Simulation summary

Q: What does DFT (LDA) give for intermetallic EuBi3 (P4/mmm) (remark: doubtful)?
A: The electronic density of states near the Fermi level (within about 0.4 eV) is 0.562 states/eV per atom.

Task: estimate the DFT-PBEsol result for intermetallic MoAg (Cmmm).
Answer: d_max from Mo to its first coordination shell 3.403 Å

Task: estimate the DFT-PBEsol result for a 2D sheet of tungsten molybdenum sulfide (WMoS4) (biaxial strain ε_∥ = -1%).
Answer: conduction band minimum below the vacuum level 4.0 eV

Q: What does DFT-PBEsol give for As1 Ga2 In1 Sb2 (Imm2)?
A: The theoretical electronic band gap is 0.0 eV.

Q: What does PBE+D3(BJ) give for In3GaSe2S2 (P3m1) (-3.6% biaxial strain in the (0001) plane)?
A: The volume per atom is 25 A^3/atom.

Q: What does AM05 give for KTiSe2 (R3m)?
A: The electronic density of states near the Fermi level (within about 0.2 eV) is 0.581 states/eV per atom, the average Fermi velocity is 2.372 10⁵ m/s, the spin polarization ratio near the Fermi energy is 26.05 % and the largest atomic spin magnetic moment is 0.534 μB.

Task: estimate the HSE06@PBE result for gamma-SnF2.
Answer: theoretical smallest direct gap 4.796 eV

Task: estimate the DFT-PBE result for KGdCr2O6 (P4/mmm) (-3% biaxial strain in the (001) plane).
Answer: electronic density of states near the Fermi level (within about 0.2 eV) 0.622 states/eV per atom, spin polarization ratio near the Fermi energy 99.80 %, largest atomic spin magnetic moment 6.792 μB, strain energy E_s 18.66 meV atom⁻¹ and half-trace of the in-plane stress tensor (compression negative) -8.099 GPa

Task: estimate the TPSS result for Ge1 Si7 Ti8 (P2/m) (+2.4% [100] uniaxial strain).
Answer: electronic density of states near the Fermi level (within about 0.4 eV) 0.585 states/eV per atom

Task: estimate the DFT-PBEsol result for bismuth antimonide (Bi3Sb5) (R3m) (-0.75% biaxial strain parallel to (0001)) (remark: doubtful: the gap is so narrow that the bands may be crossed or inverted).
Answer: theoretical electronic band gap 0.1 eV

Q: What does GW (G0W0@PBE) give for Li2 O6 Sb1 Ta1 (R3)?
A: The theoretical electronic band gap is 4.9 eV.

Task: estimate the DFT-PBE result for zinc nickel oxide (Zn2NiO3) (P-3m1) ((0001) in-plane biaxial strain of -3%, no out-of-plane cell relaxation).
Answer: largest atomic spin magnetic moment 1.523 μB, strain energy E_s 23.71 meV atom⁻¹ and half-trace of the in-plane stress tensor (compression negative) -13.71 GPa

Q: What does optB88-vdW give for rock salt GeS (Fm-3m)?
A: The volume per atom is 21 A^3/atom.
Experimentally, GeS (Pnma) has a volume of 20.48 Å³/atom (diffraction).

Q: What does GFN1-xTB (tight binding) give for rock salt TiN?
A: The volume per atom is 9 A^3/atom.
Experiment gives it a volume of 9.51 Å³/atom (diffraction).

Q: What does HSE06@PBE give for Al1 In2 P2 Sb1 (Imm2) (-0.75% biaxial strain parallel to (100))?
A: The theoretical smallest direct gap is 1.081 eV.

Q: What does DFT-PBEsol give for Bi (P4/nmm) (under 4.5 GPa pressure)?
A: The volume per atom is 30 A^3/atom.
In experiments on Bi (R-3m) at ambient pressure, the volume is 35.07 Å³/atom (78 K, diffraction).

Q: What does DFT-HSE06 give for cesium cadmium lead bromide (Cs2CdPbBr6) (Fm-3m)?
A: The theoretical electronic band gap is 2.6 eV.

Q: What does MACE-MPA-0 (machine-learned potential) give for iridium nickel silicide (IrNiSi) (F-43m)?
A: The formation energy is 0.0 eV/atom.

Q: What does PET-OMat-S (machine-learned potential) give for magnesium nitride (Mg4N) (Pm-3m) (remark: without LO-TO splitting)?
A: The highest-frequency Γ mode without LO–TO splitting is 392 cm^-1.

Q: What does DFT-PBE give for Ge2 Hf1 O6 Ti1 (P4/mmm)?
A: The volume per atom is 13 A^3/atom.

Q: What does MACE-MPA-0 (machine-learned potential) give for Ag1 Br1 Cl1 Li1 (P4/mmm) (remark: without LO-TO splitting)?
A: The highest-frequency Γ mode without LO–TO splitting is 142 cm^-1.

Task: estimate the DFT-PBE result for a 2D sheet of molybdenum telluride (MoTe2) (biaxial strain ε_∥ = +6%).
Answer: electronic density of states near the Fermi level (within about 0.2 eV) 0.417 states/eV per atom, strain energy E_s 80.76 meV atom⁻¹ and mean in-plane stress (σ_xx + σ_yy)/2 (negative in compression) 4.920 N/m

Q: What does DFT (LDA) give for a 2D sheet of In2 S1 Se1 (uniaxially strained in-plane by +1%, normal to a shortest lattice vector)?
A: The conduction band minimum below the vacuum level is 4.7 eV.

Q: What does HSE06@PBE give for barium zirconium tin oxide (Ba2ZrSnO6) (Fm-3m)?
A: The theoretical smallest direct gap is 6.035 eV.
Measurements on BaZr0.5Sn0.5O3 (alloy, Pm-3m) find a band gap of 4.2 eV (UV-vis diffuse reflectance at room temperature).